First-principles data

With r²SCAN, we obtain for Sr4Te3 (R-3m) a formation enthalpy of -1.70 eV atom⁻¹. Calculations on NaCd3 (Fm-3m) with r²SCAN+rVV10 yield a formation enthalpy of -0.07 eV atom⁻¹. Calculations on Ti2Mn3Ge (P6_3/mmc) with r²SCAN yield a formation enthalpy of -0.29 eV atom⁻¹. Calculations on Fe5Ir4 (I4/mmm) with r²SCAN yield a formation enthalpy of -0.05 eV atom⁻¹. Calculations on ordered Cd0.5Zn0.5Se0.25S0.75 (C2) with r²SCAN+rVV10 yield a formation enthalpy of -0.84 eV atom⁻¹. With HSE, we obtain for Sr3AlN3 (P6_3/m) a formation enthalpy of -0.79 eV atom⁻¹. With r²SCAN, we obtain for lead scandium antimonate (C2/c) a formation enthalpy of -2.06 eV atom⁻¹. Calculations on Sc2Pd3Ga (P-3m1) with r²SCAN yield a formation enthalpy of -0.88 eV atom⁻¹. Calculations on γ-silicon nitride with HSE yield a formation enthalpy of -1.05 eV atom⁻¹. Measurements on Si3N4 (Fd-3m) find a formation enthalpy of -776 kJ/mol (powder, oxide melt drop solution calorimetry). With HSE, we obtain for indium metaphosphate (Cc) a formation enthalpy of -2.18 eV atom⁻¹. Calculations on sodium hexafluoroindate (P2_1/c) with r²SCAN yield a formation enthalpy of -2.95 eV atom⁻¹. Calculations on PtTeI2 (P21/m) with r²SCAN+rVV10 yield a formation enthalpy of -0.26 eV atom⁻¹.